First-principles data

DFT-PBEsol predicts that TiZrHf2O8 [Pm, #6] ((010) in-plane biaxial strain of +1.5%) has a longest distance from Ti to its first shell of neighbours of 2.302 Å and a strain normal to the (010) plane of -1.008 %.
DFT-PBEsol gives OsVNa2O6 [R-3, #148] a density of states within about 0.2 eV of the Fermi level of 0.329 states/eV per atom.
PET-MAD-S 1.6 (machine-learned potential) predicts that LiNbO3-type zinc metagermanate [R3c, #161] ((0001) in-plane biaxial strain of +2%, no out-of-plane cell relaxation) has an energy relative to the unstrained cell of 13.20 meV/atom and a mean in-plane stress, positive in tension of 10.66 GPa.
EAM (force field) predicts that Fe2PtNi [Pmmm] (remark: without LO-TO splitting) has a highest zone-center phonon frequency of 280 cm-1.
CHGNet 0.3.0 (machine-learned potential) gives NiPtGeSi [Pmn21, #31] ([001] axis strained uniaxially by -1.6%) an energy relative to the unstrained cell of 0.836 meV/atom and a uniaxial stress, positive in tension of -1.010 GPa.
As measured, MgSiO3 (I) has a formation enthalpy of -1548.9 kJ/mol (298.15 K, HF solution calorimetry). DFT-PBE gives magnesium metasilicate [Cm, #8] a formation energy of -2.5 eV/atom.
In experiments on unstrained BPS4 (alloy, Ibam), the band gap is 3.3 eV (UV-vis-NIR spectroscopy). HSE06@PBE predicts that boron thiophosphate [I222, #23] ((001) in-plane biaxial strain of +2.4%) has a computed band gap of 3.1 eV.
DFT-PBEsol predicts that Pb5S3Te2 [R-3m, #166] has a lattice constant a of 4.324 Å, a lattice constant c of 52.90 Å, a density of 8.067 g/cm³, a mean distance to the nearest neighbour of 3.015 Å, a shortest distance from Te to its first shell of neighbours of 3.188 Å and a longest distance from Te to its first shell of neighbours of 3.191 Å.
DFT-PBE gives PdNiSi [P-62m] (+2% biaxial strain in the (11-20) plane) a lattice constant a of 6.214 Å, a lattice constant c of 3.572 Å, a density of 8.241 g/cm³, a mean distance to the nearest neighbour of 2.366 Å, a shortest distance from Si to its first shell of neighbours of 2.304 Å and a longest distance from Si to its first shell of neighbours of 2.620 Å.
PET-OMAD-S (machine-learned potential) gives TlAu3NI [P3m1] a formation energy of 0.4 eV/atom.
DFT-PBEsol predicts that rh-indium oxide has an energy relative to the Ia-3 structure of 24.74 meV/atom.
LDA+SOC predicts that 2H-tungsten ditelluride has a volume of 24 Å³/atom.
r2SCAN+rVV10 gives Ga3PSb2 [I4/mmm, #139] (in the In3PSb2 lattice) a density of states within about 0.2 eV of the Fermi level of 0.571 states/eV per atom.
TPSS gives SnHfSSe3 [P3m1, #156] ((0001) in-plane biaxial strain of -1%) (remark: doubtful: the gap is so narrow that the bands may be inverted) a mean electron effective mass of 0.37 m_e.
PBE+U predicts that Ni3PO4F3 [R3, #146] has a largest spin moment on one atom of 1.810 μB.
DFT-PBE gives α-SnBaP2O8 ([010] axis strained uniaxially by -4.5%) a lowest optical phonon at the zone centre (negative if imaginary) of -49.85 cm⁻¹, a mean electronic relative permittivity of 2.908 and a long-wavelength refractive index (mean over directions) of 1.705.
HSE06@PBE gives sodium hexafluoroarsenate [R-3, #148] a computed band gap of 7.5 eV.
r2SCAN+rVV10 predicts that CdHgS2 [R3m] has a formation energy of -0.4 eV/atom.
DFT (LDA) gives ScB3N4 [P-6m2] a volume of 10 Å³/atom.
As measured, unstrained BiSI (Pnma) has a smallest direct gap of 1.63 eV (room-temperature photoluminescence peak). HSE06@PBE gives demicheleite-(I) (bismuth sulfoiodide) (uniaxial [100] strain of -4.5%, laterally clamped) a computed smallest direct gap of 2.453 eV.
DFT-PBEsol predicts that GeSi2N4 [Pm, #6] ([100] axis strained uniaxially by -1.5%) has a lattice constant a of 7.642 Å, a lattice constant b of 2.972 Å, a lattice constant c of 7.780 Å, a density of 3.983 g/cm³, a mean distance to the nearest neighbour of 1.751 Å and a shortest distance from Ge to its first shell of neighbours of 1.792 Å.
DFT-PBE gives Al2WHfN4 [P3m1] (on the lattice of Cr2WHfN4) a density of states within about 0.4 eV of the Fermi level of 0.218 states/eV per atom.
rev-vdW-DF2 gives SnGeO2 [Cmc21] (at 1.5 GPa) a hole mass (harmonic mean over directions) of 1.027 m_e.
DFT-PBEsol predicts that PdCo3 [P-3m1, #164] ([0001] axis strained uniaxially by +1.5%) has a mean transverse strain of -0.358 %.